Computed values

ordered W0.75Mo0.25S2 (space group P-6m2), (10-16)-oriented surface by r2SCAN+rVV10 (remark: may be polar) => surface energy 1.4 J/m2
Zr2Al3 (space group Fdd2), (110)-oriented surface by r2SCAN meta-GGA => surface energy 1.9 J/m2
ordered BaHf0.75Ti0.25O3 (space group P4/mmm), carriers: holes by HSE06 with spin-orbit coupling where it matters, at 300 K => density-of-states mass of the holes in HSE06 6.76 mₑ
La6ZnSi2 (space group Immm) by revTPSS => magnetic moment 0.0 μB/atom
Pd2SnBi (space group Pmmn), (012) surface by r2SCAN+rVV10 => surface energy 1.0 J/m2
Cs2HgSe2 (space group I4/mmm) by HSE06 hybrid DFT => volume 49 Å³/atom [measured: Cs2HgSe2 (Pbam): volume = 39.83 Å³/atom (100 K, diffraction)]
Ca3SnTe4 (space group R-3m), temperature: 300 by r2SCAN meta-GGA => lattice thermal conductivity along c at 300 K by the Boltzmann equation in r2SCAN 1.96 W/(m K)
TiTaC2 (space group P4/mmm) by the Boltzmann equation for a metal (on r2SCAN's electron-phonon coupling, with PBEsol's spin-orbit correction) => mean free path of electrons at 300 K in r2SCAN, with any correction for spin-orbit coupling 6.4 nm, phonon-limited resistivity at 300 K in r2SCAN, with any correction for spin-orbit coupling 15.41 μΩ cm, resistivity at 300 K of a square wire 8 nm wide in r2SCAN, with any correction for spin-orbit coupling 19.6 μΩ cm, Drude lifetime of the electrons at 300 K in r2SCAN, with any correction for spin-orbit coupling 7.9 fs, ratio of the highest to the lowest resistivity by direction 1.08, phonon-limited resistivity at 300 K along the best direction 14.61 μΩ cm
TiMo4 (space group I4/m) by r2SCAN meta-GGA => magnetic moment 0.0 μB/atom
Pd7Te (space group Fm-3m) by DFT (PBEsol) => bulk modulus 185 GPa
Ba2CdAs2 (space group Cmc21), (150) surface by r2SCAN meta-GGA => surface energy 0.6 J/m2
Sc2NiS (space group R-3m) by r2SCAN meta-GGA => root-mean-square Fermi velocity 3.00 10⁵ m/s, plasma frequency along a 3.41 eV, plasma frequency along b 3.41 eV, plasma frequency along c 2.34 eV
orthorhombic ZnSiN2 (space group Pna21) by r2SCAN meta-GGA => volume 10 Å³/atom
MgCdTe2 (space group P-4m2) by AMSET without the carriers' screening of phonons (r2SCAN's bands fitted to HSE06's, with spin-orbit coupling) => share of polar phonons in the pure crystal's scattering of electrons at 600 K 97 %, ratio of the best axis's peak power factor with electrons at 600 K by AMSET to the worst axis's at that doping 1.1, peak power factor with electrons at 600 K by AMSET along the best axis 4.0 μW/(cm K²), conductivity with 10¹⁹ electrons per cm³ at 600 K by AMSET 135 S/cm, mobility with 10¹⁹ electrons per cm³ at 600 K by AMSET 84 cm²/(V s)
orthorhombic samarium cobaltite by r2SCAN meta-GGA (remark: 4f moments left out) => magnetic moment 0.0 μB/atom
La2ZrO5 (space group C2/c), no spin by r2SCAN meta-GGA => volume 15 Å³/atom
Sr2Mn2O5 (space group Pbam) by r2SCAN+U with the gap of HSE06, with independent particles => film's extinction coefficient k at 365 nm 0.26, film's refractive index n at 365 nm 2.85
CrTeBr (space group Pmmn) by r2SCAN+rVV10 (remark: the magnetic order is undecided) => largest atomic moment 3.06 μB, magnetisation 0.45 T, size of the spin polarisation at Fermi level 66 %, lead of parallel spins over the best other order 1 meV per magnetic atom
Zr2GaC (space group P6_3/mmc) by r2SCAN meta-GGA => root-mean-square Fermi velocity 5.74 10⁵ m/s, plasma frequency along a 4.62 eV, plasma frequency along b 4.62 eV, plasma frequency along c 1.85 eV
KVO2(TeO4)·H2O (space group P21/c), (011) surface by r2SCAN meta-GGA => surface energy 0.3 J/m2
GeCl (space group R-3m) by r2SCAN+D4 => calculated band gap 0.6 eV
TlPm3Te2 (space group C2/c) by r2SCAN+rVV10 (remark: without scattering by electrons; metallic, and in good metals electrons carry most of the heat; the lattice part leaves out scattering by electrons, so may be too high) => lattice thermal conductivity along a at 300 K by the Boltzmann equation in r2SCAN 13.42 W/(m K), lattice thermal conductivity along b at 300 K by the Boltzmann equation in r2SCAN 10.57 W/(m K), lattice thermal conductivity along c at 300 K by the Boltzmann equation in r2SCAN 13.41 W/(m K), mean lattice thermal conductivity with one isotope of each element at 300 K by the Boltzmann equation in r2SCAN 12.35 W/(m K), lattice thermal conductivity in its best direction at 300 K by the Boltzmann equation in r2SCAN 14.18 W/(m K)
Ga2TeSe2 (space group I4_1md) by r2SCAN+rVV10, harmonic => lowest phonon among the waves that double the cell (negative if imaginary) by r2SCAN 29 cm⁻¹, highest phonon at Γ without the LO shift by r2SCAN 288 cm⁻¹, lowest optical phonon at Γ (negative if imaginary) by r2SCAN 47 cm⁻¹, mean phonon frequency by r2SCAN 151 cm⁻¹, zero-point energy by r2SCAN 28.0 meV per atom, ratio of the lowest phonon gap's upper edge to its lower (1 if there is no gap) by r2SCAN 1.05
Nb2NiSi2 (space group Immm) by r2SCAN meta-GGA => formation energy -0.8 eV/atom
HgTl5Te2 (space group I4/mcm) by r2SCAN meta-GGA => formation energy -0.2 eV/atom
YAgTe2 (space group P-421m) by Boltzmann equation in r2SCAN+rVV10 => share of the lattice thermal conductivity that is tunnelling between modes at 300 K by the Boltzmann equation in r2SCAN 14.56 %, ratio of the best direction's lattice thermal conductivity to the worst's at 300 K by the Boltzmann equation in r2SCAN 1.01, lattice thermal conductivity in its worst direction at 300 K by the Boltzmann equation in r2SCAN 1.13 W/(m K), mean width of the phonons, as a share of their frequency, at 300 K by the Boltzmann equation in r2SCAN 4.66 %, mean lattice thermal conductivity at 300 K by the Boltzmann equation in r2SCAN 1.13 W/(m K)
indium(I) selenide (In2Se) (space group P-3m1), (02-21)-oriented surface by r2SCAN+rVV10 => work function 3.8 eV
Sb2Te2S (space group R-3m) by perturbation theory (r2SCAN) => electronic permittivity, as AMSET was given it 23.5
ordered AgIn0.5Al0.5SeS (space group C2), temperature: 300 by Boltzmann equation in PBEsol => mean lattice thermal conductivity at 300 K by the Boltzmann equation in PBEsol 0.56 W/(m K), lattice thermal conductivity in its worst direction at 300 K by the Boltzmann equation in PBEsol 0.47 W/(m K), ratio of the best direction's lattice thermal conductivity to the worst's at 300 K by the Boltzmann equation in PBEsol 1.46, mean width of the phonons, as a share of their frequency, at 300 K by the Boltzmann equation in PBEsol 5.38 %, share of the lattice thermal conductivity that is tunnelling between modes at 300 K by the Boltzmann equation in PBEsol 18.88 %
SrSbSe2F (space group P4/nmm) by rev-vdW-DF2 => density 5.30 g/cm³, energy above competing phases 4 meV/atom, states at Fermi level 0.01 per eV per atom
BaGeS3 (space group P2_1/c) by Boltzmann equation in r2SCAN => share of the lattice thermal conductivity that is tunnelling between modes at 300 K by the Boltzmann equation in r2SCAN 21.52 %, ratio of the lattice thermal conductivity in r2SCAN at 300 K in the best direction to that in the worst 2.22, lattice thermal conductivity in r2SCAN at 300 K in the worst direction 0.51 W/(m K), mean width of the phonons, as a share of their frequency, in r2SCAN at 300 K 3.7 %, mean lattice thermal conductivity at 300 K by the Boltzmann equation in r2SCAN 0.80 W/(m K)
Ba3Zn4 (space group Cmcm) by r2SCAN meta-GGA => density 5.17 g/cm³, energy above competing phases 36 meV/atom, cohesive energy 1.89 eV/atom, states at Fermi level 0.70 per eV per atom